When LiOH (space group P4/nmm) (+2% biaxial strain in the (001) plane) is calculated with r²SCAN+D4, the hole mass (harmonic mean over directions) is 1.907 m_e, the energy relative to the unstrained cell is 1.400 meV/atom and the mean in-plane stress, positive in tension is 1.513 GPa. We ran BLYP on tetragonal Al$_5$InN$_6$ (space group P4/mmm, #123) and found that its hole mass (harmonic mean over directions) is 0.472 m_e. When GeSi7 (space group Amm2) is calculated with DFT (PBE), the hole mass (harmonic mean over directions) is 0.200 m_e. When SnSiS4 (space group I-4) is calculated with DFT (LDA) (remark: doubtful), the hole mass (harmonic mean over directions) is 0.674 m_e. When 3R-MoS$_2$ is calculated with optB88-vdW, the hole mass (harmonic mean over directions) is 0.762 m_e. As measured, MoS2 (2H, P63/mmc) has a hole mass of 0.8 m_e (in the basal plane, 20 K, ARPES). When Pb2HfSnO6 (space group I4/m) is calculated with DFT (PBEsol), the hole mass (harmonic mean over directions) is 0.910 m_e. When monoclinic InAlO$_3$ (space group Cm, #8) (-2.25% uniaxial strain along [001]) is calculated with PW91 (remark: doubtful), the hole mass (harmonic mean over directions) is 5.834 m_e. When monoclinic Ga$_4$PAs$_3$ (space group Pc, #7) (+2% biaxial strain in the (010) plane) is calculated with DFT (PBEsol), the hole mass (harmonic mean over directions) is 0.071 m_e, the energy relative to the unstrained cell is 8.149 meV/atom and the mean in-plane stress, positive in tension is 3.026 GPa. We ran DFT (PBEsol) on GeSiO4 (space group P-6m2) (remark: doubtful) and found that its hole mass (harmonic mean over directions) is 1.827 m_e. We ran PBE+D3(BJ) on trigonal WMo$_3$S$_7$Se (space group P3m1, #156) and found that its hole mass (harmonic mean over directions) is 0.938 m_e. We ran DFT (r2SCAN) on cubic Pb$_2$HfTiO$_6$ (space group Fm$\bar{3}$m, #225) and found that its hole mass (harmonic mean over directions) is 0.477 m_e. When HfZrO4 (space group R-3m) is calculated with DFT (PBE), the hole mass (harmonic mean over directions) is 0.717 m_e.